First-principles data

Compound; Space group; Case; Theory; Remark; Result; experimental value
CdAt2; #186; -; GAM; -; hole mass (harmonic mean over directions) 0.602 m_e; -
Mo3CAs; #63; -; r2SCAN+SOC; -; formation energy -0.10 eV per atom; -
Pb2GeHgTe4; #65; constrained to the Pb2SnHgTe4 lattice; HSE06; -; calculated band gap 0.00 eV; -
Pb2MgZnS4 (lead magnesium zinc sulfide); #6; -; HSE06; -; "calculated smallest direct gap 2.966 eV; hole mass (harmonic mean over directions) 0.878 m_e"; -
Nb4AlN3 (niobium aluminum nitride); #194; -; MACE-MPA-0 (machine-learned potential); -; volume 12.6 Å³ per atom; -
C2H8MgN2O4S2; #14; at 2 GPa; HSE06+D3; -; volume 11.0 Å³ per atom; C2H8MgN2O4S2 (P21/c) at ambient pressure: volume 12.83 Å³/atom (diffraction)
TiW2Al6 intermetallic; #21; -; LDA; -; density of states within about 0.2 eV of the Fermi level 0.799 states/eV per atom; -
Co2WSi3 (cobalt tungsten silicide); #115; -; SOGGA; -; bulk modulus 223 GPa; -
Y2S2Se; #71; -; PBEsol; -; volume 26.7 Å³ per atom; -
SiH8; #119; at 0.5 GPa; HSE06+D3; -; lowest optical phonon at the zone centre (negative if imaginary) 65.66 cm⁻¹; -
Ga2AlN2P; #44; +1% biaxial strain parallel to (010); B1WC; -; "onset of strong absorption (10 per μm) 3.777 eV; reflectance at 589 nm 20.68 %; refractive index at 589 nm 2.667; extinction coefficient at 589 nm 0.022; refractive index at 193 nm 2.840; extinction coefficient at 193 nm 1.845"; -
Ca3La3As2PS3; Cm; on the lattice of Ca3Y3As2PS3; ωB97X; -; calculated band gap 5.11 eV; -
corundum-type indium(III) sulfide; -; +1.5% uniaxial deformation along [0001]; PET-OMat-S (machine-learned potential); -; volume 23.1 Å³ per atom; unstrained In2S3 (R-3c): volume 21.83 Å³/atom (diffraction)
ScZr2Cu3Al3; Amm2; -; HISS+SOC; -; calculated band gap 0.00 eV; -
Ca2Zn2GeSn; P-6m2; -; PBEsol; -; lowest optical phonon at the zone centre (negative if imaginary) -65.52 cm⁻¹; -
Cd2InVAs4 (cadmium indium vanadium arsenide); #82; -0.75% biaxial strain parallel to (001); HSE06; -; calculated band gap 0.40 eV; -
CuSbAs2; I-42d; -1.5% biaxial strain in the (001) plane; r2SCAN; -; strain normal to the (001) plane 1.625 %; -
C4H6S2; #43; -; TM; -; mean electron effective mass 1.14 electron masses; -
Li6PO5I; #216; +2% biaxial strain parallel to (001); r2SCAN; -; "energy relative to the unstrained cell 2.859 meV/atom; mean in-plane stress, positive in tension 2.443 GPa"; -
AuS2I; #20; -; LDA; -; volume 27.0 Å³ per atom; -
Ru3Pt2Ag intermetallic; #8; +1% biaxial (001) strain at constant perpendicular cell length; MS0; -; density of states within about 0.2 eV of the Fermi level 1.091 states/eV per atom; -
Ru2CoCu5 intermetallic; #156; -; PBEsol; -; net magnetic moment 0.14 μB per atom; -
monoclinic aluminium niobate; -; +0.75% uniaxial deformation along [010]; r2SCAN+D3(BJ); doubtful; hole mass (harmonic mean over directions) 2.962 m_e; -
Ti4Pt5Al intermetallic; #123; -; PBEsol+DMFT; -; "largest lasting moment of a d shell in the paramagnet 0.245 μB; largest instantaneous moment of a d shell 1.633 μB; mass enhancement of the quasiparticles 1.246"; -
n-butane (C4H10); -; at 2 GPa; HSE06+D3; doubtful; mean electron effective mass 1.71 electron masses; -
CaTiSeO6; #149; constrained to the CaGeSeO6 lattice; r2SCAN; -; "shear modulus (Hill average) 57.88 GPa; Young's modulus (Hill average) 152.8 GPa; elastic constant C11 294.6 GPa; elastic constant C12 157.3 GPa; elastic constant C13 78.31 GPa"; -
LaAg3Sb2; P-3m1; -; r2SCAN; -; volume 23.9 Å³ per atom; -
C18H18Cl2N2O2; #2; -3% biaxial strain parallel to (010); B3PW91; -; calculated band gap 4.24 eV; -
monoclinic strontium aluminate; -; -0.5% biaxial strain parallel to (010); TM; -; "onset of strong absorption (10 per μm) 5.642 eV; reflectance at 589 nm 7.405 %; refractive index at 589 nm 1.748; extinction coefficient at 589 nm 0.000; refractive index at 193 nm 2.152; extinction coefficient at 193 nm 0.280"; unstrained SrAl2O4 (P21): refractive index 1.663 (at 589 nm, greatest principal value)
trigonal Ge2Bi2Te5; -; -1.6% biaxial strain parallel to (0001); PBEsol; -; hole mass (harmonic mean over directions) 0.150 m_e; -
Rn; #194; -; r2SCAN+D3(BJ); -; volume 66.2 Å³ per atom; -
Ba3SrCu4O8; Cm; -; PBEsol; -; volume 15.7 Å³ per atom; -